Q: What does r2SCAN+rVV10 give for La2SbTe (space group P4/mmm, no. 123)?
A: The magnetic moment per atom is 0.00 μ_B/atom.

Q: What does HSE06 give for NaLuS2 (space group R-3m)?
A: The magnetic moment per atom is 0.00 μ_B/atom.

Q: What does r2SCAN+rVV10 give for SnY2Te (space group P4/mmm, no. 123)?
A: The density ρ is 5.98 g cm⁻³, the energy above the convex hull of competing phases is 19 meV atom⁻¹, the atomization energy per atom is 4.94 eV/atom and the density of states at the Fermi level is 0.24 per eV per atom.

Q: What does PBEsol give for ThCr2Si2-type Co2SrSi2?
A: The density ρ is 5.46 g cm⁻³ and the density of states at the Fermi level is 0.38 per eV per atom.

Task: estimate the r2SCAN result for the (100) diamond cubic Si surface.
Answer: ionisation energy 5.11 eV
When the (100) surface of Si (Fd-3m) is measured, the ionisation energy is 5.3 eV (diamond, single crystal, (100) face, clean 2x1 reconstructed surface).

Task: estimate the r2SCAN result for Au2Sc (space group I4/mmm, no. 139).
Answer: volume per atom 18.3 A^3/atom

Q: What does r2SCAN+rVV10 give for ZnAu2Hf (space group Fm-3m, no. 225)?
A: The volume per atom is 17.2 A^3/atom.

Task: estimate the the study of a defect in HSE06 (on r2SCAN's structures) result for Mn_Ga in β-Ga2O3 (space group C2/m, no. 12).
Answer: donor ionisation energy EC − ED calculated with HSE06 2.84 eV, HSE06 defect acceptor level above the VBM 2.91 eV and HSE06 energy separation between the deepest defect level and the nearest band edge 1.34 eV

Q: What does r2SCAN, against HSE06's band edges give for Si_N in wurtzite AlN?
A: The donor energy level below the bottom of the conduction band is 3.25 eV, the acceptor ionization energy is 3.05 eV and the ionization energy of the deepest defect level, measured from the nearer band edge is 2.55 eV.

Task: estimate the r2SCAN+rVV10 result for the (111) surface of Au2HfAl (space group Fm-3m) (another cut).
Answer: γ_surf 1.54 J m-2

Q: What does r2SCAN give for NiMg26O27 (space group Fm-3m, no. 225) (remark: the magnetic order is undecided)?
A: The largest atomic magnetic moment is 1.65 Bohr magnetons and the magnetisation μ0M is 0.05 T.

Q: What does LDA give for Sc2Au (space group Pnma)?
A: The K0 is 96 GPa.

Q: What does r2SCAN give for Cu (space group Fm-3m)?
A: The K0 is 164 GPa.
As measured, Cu (Fm-3m) has a bulk modulus of 137 GPa (300 K).

Task: estimate the r2SCAN+rVV10 result for the (001) D022 Ni3Ta surface (treated as non-magnetic).
Answer: γ_surf 3.13 J m-2

Q: What does r2SCAN give for BiGa27As26 (space group F-43m, no. 216)?
A: The magnetic moment per atom is 0.00 μ_B/atom.

Task: estimate the r2SCAN result for the (11-23) AlAuSc surface (space group P-62c, no. 190).
Answer: γ_surf 1.55 J m-2

Task: estimate the r2SCAN+rVV10 result for AgBa2O2Cl (space group R-3m, no. 166).
Answer: K0 50 GPa

Q: What does the study of a defect in HSE06 (on r2SCAN+rVV10's structures) give for Be_i in beta-V2O5?
A: The HSE06 energy separation between the deepest defect level and the nearest band edge is 0.77 eV.

Task: estimate the r2SCAN+rVV10 result for AlB2-type HfB2 (space group P6/mmm).
Answer: volume per atom 9.8 A^3/atom
When it is measured, the volume is 9.90 Å³/atom (diffraction).

Q: What does r2SCAN+rVV10 give for OsB2 (space group P6_3/mmc, no. 194)?
A: The magnetic moment per atom is 0.00 μ_B/atom.

Q: What does HSE06+D3 give for zinc-blende InP (space group F-43m)?
A: The theoretical minimum vertical gap between the valence and conduction bands is 1.59 eV, the theoretical Eg (with SOC) is 1.56 eV, the density ρ is 4.88 g cm⁻³ and the energy above the convex hull of competing phases is -197 meV atom⁻¹.
Measurements on it find a band gap of 1.3 eV (300 K), a band gap of 1.35 eV (cubic (-43m)) and a density of 4.787 g/cm³ (300 K).